Calculated properties

Cd3GeI8 (R-3m) was studied in r²SCAN+rVV10, where its formation energy per atom equals -0.9 eV per atom.
CoAlF6 (R-3) was studied in PBEsol, where its electronic density of states near the Fermi level (within about 0.2 eV) equals 0.775 states/eV per atom, its degree of spin polarisation around E_F equals -100 %, its Hill-averaged shear modulus G_H equals 45.49 GPa, its Young's modulus E in the Hill approximation equals 93.56 GPa, its C11 equals 81.77 GPa and its C12 equals -26.79 GPa.
Within r2SCAN, ordered Sn0.5Si0.5S2 (I-4) (same cell size and shape as GeSiS4) is found to have a mean nearest-neighbour distance of 2.162 Å and an average nearest-neighbor distance at the 4-coordinate Sn site of 2.404 Å.
Within r²SCAN+D3(BJ)-ATM, SrCO3 (R3m) is found to have a formation energy per atom of -2.5 eV per atom. Experimentally, SrCO3 (Pnma) has a formation enthalpy of -1220.1 kJ/mol (298 K).
Within PBEsol+SOC, CuAl2-type FeGe2 (under 6 GPa pressure) is found to have a theoretical band gap of 0.0 eV. In the lab, FeGe2 (I4/mcm) at ambient pressure shows a band gap of 0 eV (metallic, no gap).
chalcopyrite CuInSe2 (+1.6% axial strain in the [110] direction) was studied in r²SCAN0, where its theoretical minimum direct band gap equals 1.595 eV. As measured, unstrained CuInSe2 (chalcopyrite, I-42d) has a band gap of 1.04 eV.
VMnSi2 (F-43m) was studied in r2SCAN (remark: doubtful; without LO-TO splitting), where its maximum zone-center phonon frequency (no LO-TO splitting) equals 338 cm^-1.
Within DD-r²SCANH, LiKMoO4 (I-4) is found to have a theoretical band gap of 8.7 eV.
Within HSE06, Cr2Pt3 (I4/mmm) (remark: doubtful: it relaxed to a cell whose proportions differ from the given one's by over 8%) is found to have a net magnetic moment μ of 1.5 μ_B/atom.
CaPtGa6 (P4/mmm) was studied in r2SCAN, where its electron-phonon resistivity at 300 K equals 19 uOhm cm.
Within TM, BaVNiP2 (I-4m2) is found to have an electronic density of states near the Fermi level (within about 0.2 eV) of 0.396 states/eV per atom, a degree of spin polarisation around E_F of 61.29 % and a maximum atom-resolved spin moment of 1.087 Bohr magnetons.
Within PET-OMat-S (machine-learned potential), Ba3Mn2S6 (I4/mmm) is found to have a V/N of 26 Å³ per atom.
TlInBi2O8 (C2/m) was studied in r2SCAN, where its formation energy per atom equals -0.8 eV per atom.
Hg5STe4 (Imm2) was studied in PBEsol (remark: without LO-TO splitting), where its maximum zone-center phonon frequency (no LO-TO splitting) equals 238 cm^-1.
Within r2SCAN, NaSbSe2 (R-3m) (-0.75% (11-20) biaxial strain) is found to have an elastic strain energy of 0.747 meV/atom and an average in-plane stress (tensile positive) of -0.626 GPa.
Within DD-r²SCANH+SOC, KNa4I5 (R-3m) is found to have a theoretical band gap of 5.8 eV.
CsAu2F3 (Immm) (same cell size and shape as CsAg2F3) was studied in PET-MAD-S 1.6 (machine-learned potential) (remark: without LO-TO splitting), where its maximum zone-center phonon frequency (no LO-TO splitting) equals 272 cm^-1.
Within PET-MAD-S 1.6 (machine-learned potential), NbFeSb (F-43m) is found to have a V/N of 17 Å³ per atom.
Within LDA, TiSiC2 (P63mc) is found to have an orientationally averaged effective hole mass (harmonic average) of 0.537 m_e.
Within HSE06, ordered Cs0.5Rb0.5NaTiO3 (Amm2) ([100] axis strained by +3.6%, remaining dimensions unchanged) is found to have a theoretical minimum direct band gap of 5.261 eV.
Rb2MnI5Br (I4mm) was studied in LDA, where its electronic density of states near the Fermi level (within about 0.2 eV) equals 0.284 states/eV per atom, its degree of spin polarisation around E_F equals 26.40 % and its maximum atom-resolved spin moment equals 3.196 Bohr magnetons.
Within r2SCAN, ordered Cd0.4Zn0.6Se0.2Te0.8 (R3m) is found to have a V/N of 30 Å³ per atom.
ScPt2 (I4/mmm) was studied in r²SCAN+D3(BJ)+SOC, where its V/N equals 17 Å³ per atom.
Al3GaSnAs2Se (Cm) was studied in r2SCAN, where its effective mass of electrons equals 0.14 m_e.
Within DD-r²SCANH, 4H-SiC is found to have a theoretical minimum direct band gap of 4.681 eV. In experiments on SiC (3C, F-43m), the smallest direct gap is 5.8 eV (X5v-X1c critical point transition, assigned with band calculation, reflectivity).
Mn3Fe5 (R32) was studied in MEAM (force field), where its bulk modulus B equals 150 GPa.
Within PBEsol, LuB2C2 (I4/mcm) is found to have a V/N of 10 Å³ per atom. Experimentally, LuB2C2 (P4/mbm) has a volume of 9.76 Å³/atom (diffraction).
Hf2PtS2Se4 (P3m1) was studied in rVV10 (remark: doubtful: the gap is so narrow that the bands may be inverted), where its effective mass of electrons equals 0.54 m_e.
ordered LiMg0.5Cd0.5Sb (P-4m2) was studied in LDA, where its largest normal-mode wavenumber at the simulation cell's Brillouin-zone center equals 328.0 cm^-1.
TaZr4Zn3 (P4/mmm) was studied in HSE06 (remark: doubtful: it includes the strain energy of another functional's geometry), where its formation energy per atom equals -0.2 eV per atom.
Within HSE06, Ir2PtAl4 (R-3m) is found to have a V/N of 15 Å³ per atom.
Within PET-OMat-S (machine-learned potential), InScAl3Sb5 (Imm2) is found to have a V/N of 33 Å³ per atom.